Calculated properties

| formula | space group | case | theory | remark | result | observed |
|---|---|---|---|---|---|---|
| (010) monoclinic AlGa3N3P surface | Cm | 6.7 Å thick layer | r2SCAN+rVV10 | - | calculated band gap 2.00 eV | - |
| cubic Si7C | P-43m | - | Tersoff (force field) | - | highest zone-centre vibration of the computed cell 817.3 cm⁻¹; energy of mixing from C and Si in the Fd-3m structure -33.45 meV/atom | - |
| AgCu2Sn | P-6m2 | (11-20) surface, 8.1 Å film | GGA-PBEsol | doubtful: the cells may differ in a second way, such as a distortion that only some of them made, so their differences needn't come from the stated change | work function 3.89 eV | - |
| (11-20) L11 CuPt surface | R-3m | 6.8 Å thick layer | LDA | - | work function 5.03 eV | - |
| rhombohedral ScLiS2 | R-3m | Sb_S defect, site fraction 1/14 | MACE-MPA-0 (machine-learned potential) | - | substitution energy 3.61 eV | - |
| hexagonal ZnNi4La | P-6m2 | - | GGA-PBEsol | doubtful | density of states within about 0.4 eV of the Fermi level 0.776 states/eV per atom | - |
| trigonal Ga19In4GeAs24 | P3m1 | - | r²SCAN | - | lattice constant a 8.126 Å; lattice constant c 20.04 Å | - |
| NiAl (nickel monoaluminide) | - | (110) thin film, approximately 12 Å thick, with Fe on the outermost Al sites | WC | - | net moment 0.60 μB/atom | - |
| CoAuCuIn | F-43m | - | PW91 | doubtful | spin polarisation near the Fermi level -28.51 %; largest spin moment on one atom 0.581 μB | - |
| LaOBiSe2 | - | sheet | GGA-PBE | - | hole mass (harmonic mean over directions) 0.143 m_e | - |
| (110) zinc-blende Si0.5Ge0.5 surface | - | H-capped slab of thickness 7.9 Å | HSEsol | - | electron affinity 3.19 eV | - |
| AlPt2Mg | - | (001) thin film, ≈10-Å-thick layer, indices in the ordered crystal's lattice basis | r²SCAN | - | work function 3.96 eV | - |
| cubic Hg2Cs | Fd-3m | Sn_Hg defect, 25% Sn doping | revPBE | doubtful | density of states within about 0.4 eV of the Fermi level 0.508 states/eV per atom | - |
| wurtzite boron nitride | - | at a (0001) biaxial strain of +1.5% | LDA | - | calculated widest gap near the Fermi level 5.211 eV; calculated gap between filled and empty levels 5.211 eV | unstrained BN (P63/mmc): optical gap 5.96 eV (luminescence excitation) |
| GaS (gallium(II) sulfide) | - | S_Ga^{0} defect in a sheet, simulation box of 36 atoms | PBE+D3 | - | net spin moment of the cell 1 μB; largest spin moment on one atom 0.454 μB | - |
| (100) orthorhombic AlSc2N3 surface | Cmc2_1 | 16.0 Å thick layer | GGA-PBE | - | electron affinity 1.83 eV | - |